Simulation summary

DFT-PBEsol predicts that monoclinic TiSn₃S₄Te₂Se₂ [C2/m, #12] has a mean atomic volume of 25 A^3/atom.
DFT-PBE gives a neutral nitrogen monovacancy (V_N) (site 1 of 8) in monoclinic ordered Ge₁.₅Si₁.₅N₄ [Pm, #6] (28-atom cell) a mean radial displacement of the defect's first coordination shell (positive outward) of -0.093 Å and a largest host-atom relaxation distance of 0.307 Å.
HSE06@PBE gives RbSn2P3O12 [R-3] a calculated largest eigenvalue gap in the neighborhood of the Fermi level of 5.587 eV and a calculated occupied-unoccupied gap of 5.587 eV.
revPBE+D3(BJ) gives neutral antisite tin on the lead sublattice (Sn_Pb) in rhombohedral PbSnO₃ (lead metastannate) [R3c, #161] (30-atom cell) a calculated largest eigenvalue gap in the neighborhood of the Fermi level of 1.079 eV and a calculated occupied-unoccupied gap of 1.079 eV. In experiments on undoped PbSnO3 (Fd-3m), the band gap is 2.8 eV (powder, UV-vis diffuse reflectance).
DFT-PBE predicts that rhombohedral Al₄BAs₅ [R3m, #160] has a unit-cell edge length a of 3.935 Å and a lattice parameter c of 48.57 Å.
DFT (LDA) predicts that an indium-on-gallium substitution (In_Ga) (site 3 of 3) in tetragonal Y₂CoGa₈ intermetallic [P4/mmm, #123] (6.25% In) has a unit-cell edge length a of 4.161 Å, a lattice parameter c of 10.85 Å, an average distance from the dopant site to its 12 nearest neighbors of 2.979 Å and a relative change in volume per atom of 1.721 %.
LAK gives monoclinic H₂FeSO₅ [C2/c, #15] a maximum site-projected spin moment of 3.675 μ_B.
r2SCAN+rVV10 gives a neutral tin monovacancy (v_Sn) in monoclinic vanadium tin telluride (VSnTe₄) [P2/m, #10] (24-atom cell, from the pure elements) (remark: doubtful: it includes the strain energy of another functional's geometry) a defect formation enthalpy ΔHf of 1.4 eV.
DFT-PBE predicts that the (010) surface of W2Si3Ge [Amm2] (6.9 Å film) has an average nearest-neighbor distance of 2.543 Å, a film thickness (nucleus to nucleus) of 5.200 Å and a shortest interatomic contact of 2.478 Å.
r2SCAN+rVV10 predicts that a (112̄0)-oriented rhombohedral NaNCO surface [R3m, #160] (6.9 Å film) has a valence band maximum below the vacuum level of 6.5 eV.
GLLB-SC predicts that trigonal magnesium mercury zinc sulfide (MgHgZnS₃) [P3m1, #156] has a calculated energy band gap of 2.1 eV.
DFT-r2SCAN gives monoclinic ordered Cd₀.₂₅Zn₀.₇₅O [Pm, #6] a hole conductivity effective mass (directional harmonic mean) of 0.444 m0.
MACE-MPA-0 (machine-learned potential) gives a neutral copper interstitial (Cuᵢ) in trigonal GaAs (gallium monoarsenide) [P3m1, #156] (36-atom cell, Ga-rich) a defect formation enthalpy ΔHf of 1.3 eV.
PET-OMAD-S (machine-learned potential) gives the (112̄0) facet of hexagonal titanium mercury lead carbide (Ti₄HgPbC₂) [P6̄m2, #187] (7.8 Å film) a γ_surf of 2.1 J m⁻².
DFT (LDA) gives rhombohedral Mg₂SiGeO₆ [R3, #146] a formation energy per atom of -2.9 eV atom⁻¹.
DFT-PBEsol gives CoFe [P-6m2] (remark: doubtful) a maximum site-projected spin moment of 0.202 μ_B. As measured, CoFe (Pm-3m) has an ordered moment of 2.9 μB (for Fe).
DFT-PBE gives Cd3MgZn4S5Se3 [Cm] a CBM effective mass of 0.13 m0.
DFT-r2SCAN gives monoclinic ordered Cd₀.₇₅Zn₀.₂₅Se [Pc, #7] an average distance between Zn and its 4 nearest neighbours of 2.478 Å.
PET-MAD-S 1.6 (machine-learned potential) gives a (1 0 0)-oriented tetragonal ordered AlAs₀.₅Sb₀.₅ surface [P4̄m2, #115] (6.4 Å film) a γ_surf of 0.7 J m⁻².
DFT-PBEsol gives PtAuSn6Ge2 [P1] a calculated density of 9.170 g cm⁻³, an average nearest-neighbor distance of 2.724 Å, a unit-cell edge length a of 6.298 Å, a lattice constant b of 6.386 Å, a lattice parameter c of 6.446 Å and an average distance between Sn and its 4 nearest neighbours of 2.893 Å.
DFT-PBEsol gives Mg [R-3m] a mean atomic volume of 23 A^3/atom. Measurements on Mg (P63/mmc) find a volume of 23.24 Å³/atom (diffraction).
DFT-PBEsol gives a (112̄0)-oriented trigonal Ga₂AlPSb₂ surface [P3m1, #156] (8.4 Å film) a valence band maximum below the vacuum level of 4.9 eV.
PET-OMat-S (machine-learned potential) gives a (112̄0)-oriented PtCoO₂ delafossite surface (7.0 Å film) a γ_surf of 1.3 J m⁻².
PBE+D3(BJ) gives a free-standing 2D crystal of monoclinic hafnium tantalum selenide (HfTaSe₄) [P2/m, #10] (4 layers) a work function Φ of 4.8 eV.